Calculated properties

r²SCANh run on RbCrS2 (C2/c) finished: computed bandgap energy = 1.69 eV
r²SCAN run on RuAuF6 (P-31c) finished: computed bandgap energy = 0.29 eV
PBE0 run on CuNbO3 (P21/c) finished: computed bandgap energy = 2.58 eV; vs measured: CuNbO3 (C2/m): band gap 2.0 eV
HISS run on PuAl3 (R-3m) (remark: not the ground state) finished: computed bandgap energy = 0.00 eV
vdW-DF3-opt2 run on Hf4Co2Cu (R-3m) finished: computed bandgap energy = 0.00 eV
HSEsol run on Sr2Cu2Al (R-3m), -2.4% (0001) biaxial strain finished: computed bandgap energy = 0.00 eV
HISS run on Cu2MnTiS4 (Fmm2), using the Cu2MnZrS4 cell parameters finished: computed bandgap energy = 2.47 eV
HSE run on Fe2AgGa3 (P4/mmm), without spin polarization finished: computed bandgap energy = 0.00 eV
r²SCAN0 run on thiourea phase I (CH4N2S) finished: computed bandgap energy = 5.57 eV
HSE03 run on Cr2NiAu (P4/mmm) finished: computed bandgap energy = 0.00 eV
HSE06+D3(BJ) run on Sn2Zr2S7Se (P3m1) finished: computed bandgap energy = 1.19 eV
LDA run on SnSe (P21/m) finished: computed bandgap energy = 0.44 eV; vs measured: SnSe (Pnma): band gap 0.9 eV (indirect)
HSE12s run on ZrVCu2Ga4 (P4mm), +3% uniaxial strain along [100] finished: computed bandgap energy = 0.00 eV
HSE06+D3(BJ) run on CS14 (R-3m), at 6 GPa finished: computed bandgap energy = 3.02 eV
HSE06+D3 run on skippenite (Bi2Se2Te) (R-3m) finished: computed bandgap energy = 1.33 eV; vs measured: Bi2Se2Te (alloy, R-3m): band gap 0.25 eV (ARPES at 10-80 K)
HSE06@PBE run on Ga6PAs5 (Cm), -3% (010) biaxial strain finished: computed bandgap energy = 1.42 eV
MS-PBEl run on Au4AgGa (Cmmm) finished: computed bandgap energy = 0.00 eV
GGA-PBEsol run on K4CdCl6 (R-3c), -1.5% (0001) biaxial strain finished: computed bandgap energy = 4.05 eV
r²SCAN run on Sn2SeTe (Cm), -0.5% axial strain in the [100] direction finished: computed bandgap energy = 0.51 eV
LDA run on β1-Cu3Al, -0.75% (110) biaxial strain finished: computed bandgap energy = 0.00 eV
HSE run on La4Ti3O12 (R-3), under +1.8% shear between [11-20] and [1-100] finished: computed bandgap energy = 4.49 eV; vs measured: unstrained La4Ti3O12 (R-3): band gap 3.95 eV (powder, diffuse reflectance onset)
GGA-PBEsol run on K2SI3Br3 (Fmm2) finished: computed bandgap energy = 0.39 eV
r²SCAN+rVV10 run on KTlGe2H6 (Pm) finished: computed bandgap energy = 2.26 eV
rev-vdW-DF2 run on α-SeO2, 3 GPa finished: computed bandgap energy = 3.37 eV
HSE run on RbAuSe (Cmcm) finished: computed bandgap energy = 2.69 eV
rev-vdW-DF2 run on CoNiCl6 (R3m) finished: computed bandgap energy = 0.00 eV
HSE run on In5AlP3Sb3 (Amm2), uniaxial strain ∥ [010]: +2.4%, transverse dimensions constant finished: computed bandgap energy = 0.00 eV
HSE run on Sn2GeSi5 (P1) finished: computed bandgap energy = 0.65 eV
r²SCAN run on V4MnRu (P4/mmm), +1.5% shear strain between [100] and [001] finished: computed bandgap energy = 0.00 eV
HSE run on Pb4BeS4Te (I4/m) finished: computed bandgap energy = 1.13 eV
GLLB-SC run on K4Li2AlGaP4 (I222), -1.5% (001) biaxial strain finished: computed bandgap energy = 3.30 eV
PBEsol0 run on RbLiZnS2 (I-4m2) finished: computed bandgap energy = 4.39 eV